Calculated properties

r2SCAN+D4 gives actinium oxybromide in P4/nmm a static dielectric constant of 12.6.
r2SCAN gives fcc gallium a volume of 17.9 A^3/atom. Experimentally, Ga (Cmcm) has a volume of 18.63 Å³/atom (220 K, diffraction).